PBE gives PbFCl-type LaOCl a volume of 19.9 Å³ per atom. As measured, it has a volume of 19.46 Å³/atom (diffraction).
vdW-DF-C09 gives Mg3P2 [P-3m1] a formation energy of -0.66 eV per atom. As measured, Mg3P2 (Ia-3) has a formation enthalpy of -464.6 kJ/mol (298 K, relative to white phosphorus).
r²SCAN gives AlBNP [R3m] a density of states within about 0.2 eV of the Fermi level of 0.147 states/eV per atom.
PBE predicts that La2RuAlO6 [P4/mmm] has a formation energy of -2.64 eV per atom.
r²SCAN gives Ga5AlN6 [R3] ((0001) biaxial strain, ε = -0.8%) a hole mass (harmonic mean over directions) of 0.559 m_e, an energy relative to the unstrained cell of 2.199 meV/atom and a mean in-plane stress, positive in tension of -3.729 GPa.
rev-vdW-DF2 predicts that Ga2InB3Sb6 [P3m1] has a density of states within about 0.4 eV of the Fermi level of 0.426 states/eV per atom.
PET-OMAD-S (machine-learned potential) predicts that In3SbAs2 [P3m1] has a formation energy of -0.14 eV per atom.
PBE predicts that NbFeCo3Cu3 [P-4m2] has a magnetic moment of 0.56 μB per atom.
PBEsol gives FePd2Ni3 [P4mm] (on the lattice of FeCo2Ni3) a density of states within about 0.2 eV of the Fermi level of 1.216 states/eV per atom, a spin polarisation near the Fermi level of -57.13 % and a largest spin moment on one atom of 2.474 μB.
PBE predicts that ordered ScIn0.5Al0.5O3 [R3] (remark: doubtful) has a hole mass (harmonic mean over directions) of 1.823 m_e.
r²SCAN gives Li2PdCd [Fm-3m] (at the lattice parameters of Li2PdAg) (remark: doubtful) a mean Fermi velocity of 9.694 10⁵ m/s.
PET-MAD-S 1.6 (machine-learned potential) gives ordered Ge0.2Si0.8C [Imm2] a shear modulus (Hill average) of 170.7 GPa and a Young's modulus (Hill average) of 398.9 GPa.
HSE06 predicts that ordered Ge1.5Si1.5N4 [P-6] has a computed band gap of 4.86 eV.
PET-OMat-S (machine-learned potential) gives MgCo6Ge3Si3 [P-6m2] a bulk modulus of 165 GPa.
MACE-MPA-0 (machine-learned potential) predicts that LaScO3 [P3m1] (remark: without LO-TO splitting) has a highest zone-center phonon of 560 cm⁻¹.
SevenNet-l3i5 (machine-learned potential) gives ordered FeSe0.5Te0.5 [P-6m2] (under uniaxial strain of -1.5% in the [1-100] direction) a volume of 16.8 Å³ per atom.
mBJ gives WMoSTe3 [P3m1] (-2% uniaxial strain along [11-20]) (remark: doubtful) a hole mass (harmonic mean over directions) of 0.709 m_e.
rVV10 predicts that WMoSSe3 [P3m1] has a formation energy of -0.61 eV per atom.
r²SCAN predicts that ordered In0.375Ga0.375Al0.25As [P3m1] ((0001) biaxial strain, ε = +2.4%) (remark: doubtful: the gap is so narrow that the bands may be crossed or inverted) has a computed smallest direct gap of 0.086 eV.
HSE06@PBE predicts that Sr3Pb3Nb4S16 [C2/m] has a computed band gap of 2.48 eV.
PBE predicts that Mn2TlSb2 [Iba2] has a magnetic moment of 0.00 μB per atom.
rev-vdW-DF2 predicts that MoReTe4 [Cm] has a density of 8.515 g/cm³, a mean distance to the nearest neighbour of 2.704 Å, a lattice constant a of 14.75 Å, a lattice constant b of 3.416 Å, a lattice constant c of 6.228 Å and a β of the conventional cell of 99.98 °.
MACE-MPA-0+D3(BJ) (machine-learned potential) gives ordered WS0.5Se1.5 [Pmn21] ((001) biaxial strain, ε = -2.25%) a volume of 19.4 Å³ per atom.
WC gives Pb3GeO5 [I4/mcm] an electron effective mass of 0.96 electron masses.